DFT results

Boltzmann equation in r2SCAN, with Ba's mass set to 40.1 predicts that BaLu2O4 (Pnma) (temperature: 300, grain: 20, mass of: Ba, mass: 40.1) has a κ$_{l}$,avg (300 K, BTE, r2SCAN, mass of one element modified) of 7.08 W/mK, a lattice thermal conductivity along the most conductive direction at 300 K (BTE, r2SCAN, atomic mass of one element changed) of 11.69 W/mK, a lowest directional κ$_{L}$ at 300 K (r2SCAN, phonon BTE, mass of one element altered) of 4.28 W/mK, a κ$_{L}$,max/κ$_{L}$,min at 300 K (r²SCAN, BTE, mass of one element modified) of 2.73, an isotopically pure average lattice thermal conductivity at 300 K (r2SCAN, BTE, one element's mass changed) of 7.09 W/mK and a r²SCAN BTE mode-averaged phonon linewidth normalized by frequency at 300 K with mass substitution on one element of 2.00 %.
DFT (r2SCAN) predicts that Mg2Ag (I4/mmm) has a magnetization M of 0.00 μ_B/atom.
r2SCAN+rVV10 predicts that the (010) surface of Cd4Se3S (Pmn21) has a valence band maximum below the vacuum level of 5.98 eV.
r2SCAN+rVV10 gives a (041) slab of CdLaCsTe$_{3}$ (No. 63) a specific surface energy of 0.37 J/m2.
DFT (r2SCAN) predicts that Fe2TiGa (Fm-3m) has a max. atomic moment of 2.56 Bohr magnetons, a magnetization of 0.81 T and an absolute spin polarisation at the Fermi level of 67 %.
DFT (r2SCAN) gives Ru$_{3}$Ta$_{2}$Ca (No. 164) a crystal density of 11.89 g/cm3, a ΔE vs. competing phases of 125 meV/atom, an atomisation energy per atom of 6.37 eV atom⁻¹ and a DOS(E$_{F}$) of 0.22 per eV per atom.
DFT (r2SCAN) predicts that a (100) slab of Au$_{2}$Pt$_{2}$Mg$_{7}$ (No. 44) has a specific surface energy of 1.10 J/m2.
anisotropic Eliashberg theory in r2SCAN gives Cu$_{4}$Tm$_{3}$Ge$_{4}$ (No. 71) a superconducting transition temperature from anisotropic Eliashberg theory with the r2SCAN functional of 0.0 K.
DFT (r2SCAN) gives Ag2ZnSnS4 (I-42m) a high-frequency dielectric constant ε$_{∞}$ (r2SCAN) of 6.90.
DFT (r2SCAN) predicts that the (01-18) surface of NbW4 (R-3m) has a specific surface energy of 3.52 J/m2.
derived from AMSET without the carriers' screening of phonons (r2SCAN's bands fitted to HSE06's, with spin-orbit coupling), and from the phonons' Boltzmann equation (r2SCAN+D4) predicts that AuSbSe (No. 29) has an n-type zT_max at 600 K with κ$_{lat}$ extrapolated from 300 K of 0.886.
r2SCAN+rVV10 gives a (101) slab of MoHfSi (No. 62) a WF of 3.94 eV.
Boltzmann equation in r2SCAN+U gives Na3NiO3 (P-1) (remark: without scattering by spins) a ratio of maximum to minimum directional lattice thermal conductivity at 300 K from the Boltzmann transport equation with r2SCAN+U of 1.25, a r2SCAN+U BTE phonon thermal conductivity κ$_{ph}$ in the direction of poorest heat conduction at 300 K of 2.40 W/mK and a κ$_{l}$,avg at T = 300 K from r²SCAN+U of 2.72 W/mK.
DFT (r2SCAN) gives FeB (No. 63) a volume of 8.1 Å3/atom. As measured, FeB (Pnma) has a volume of 8.23 Å³/atom (300 K, diffraction).
HSE06, on the structure from r2SCAN+rVV10 gives Ga$_{2}$Se$_{5}$ (No. 87) an ε$_{∞}$ (HSE06) of 9.40.
r2SCAN with the gap of HSE06, with independent particles predicts that K$_{2}$TeO$_{3}$ (No. 147) has a film extinction coefficient at 532 nm of 0.00 and an index of refraction of the film at 532 nm of 1.74.
r2SCAN with the gap of HSE06, with independent particles predicts that AgInAl4Te8 (C2) has a film extinction coefficient at 193 nm of 2.25 and an index of refraction of the film at 193 nm of 1.74.
Boltzmann equation in the hybrid HSE06 predicts that CaSr$_{5}$O$_{6}$ (No. 12) has a HSE06 Boltzmann-transport lattice thermal conductivity anisotropy (highest/lowest direction) at 300 K of 1.25, a smallest eigenvalue of κ$_{lat}$ (HSE06, phonon BTE, T = 300 K) of 5.26 W/mK, a mode-averaged phonon linewidth normalized by frequency at 300 K with the HSE06 hybrid functional of 3.2 % and a directionally averaged HSE06 κ$_{L}$ at 300 K of 5.78 W/mK.
DFT (PBEsol) gives marcasite-type NiSe$_{2}$ (No. 58) a volume of 17.2 Å3/atom. Measurements on NiSe2 (Pa-3) find a volume of 17.67 Å³/atom (diffraction).
DFT (r2SCAN) predicts that Al$_{3}$BC$_{3}$ (No. 194) has a volume of 11.4 Å3/atom.
DFT (r2SCAN) gives G-phase Co$_{16}$Ta$_{6}$Ge$_{7}$ a magnetization M of 0.00 μ_B/atom.
Eliashberg theory (on r2SCAN's linear response, with PBEsol's spin-orbit correction) predicts that NiAs-type ScTe has an electronic heat capacity coefficient calculated with r2SCAN, after any correction for spin-orbit interaction of 4.24 mJ/(mol K²), a T$_{c}$ (anisotropic Eliashberg, r2SCAN, any SOC correction included) of 0.0 K, an electron-phonon coupling constant λ of 0.34, an isotropic Migdal–Eliashberg critical temperature of 0.0 K, a λ⟨ω²⟩ (r2SCAN, with any SOC correction) of 105 meV² and an α²F-weighted log-average phonon energy from r2SCAN, including any correction for SOC of 14.7 meV.
DFT (r2SCAN) predicts that ZnAlPS (R3m) (no spin) has a formation energy of -0.86 eV atom⁻¹.
Boltzmann equation in r2SCAN predicts that hexagonal perovskite Nb$_{4}$Ba$_{5}$O$_{15}$ has a wave-like tunneling fraction of the lattice thermal conductivity at 300 K from the Boltzmann transport equation with r2SCAN of 19.65 %, a κ$_{L}$,max/κ$_{L}$,min (r2SCAN, 300 K) of 1.44, a lattice thermal conductivity along the least conductive direction at 300 K (r2SCAN) of 2.04 W/mK, a mean fractional phonon linewidth ⟨Γ/ω⟩ at T = 300 K from r²SCAN of 2.8 % and an isotropic average of the lattice thermal conductivity tensor at 300 K (Boltzmann transport, r2SCAN meta-GGA) of 2.63 W/mK.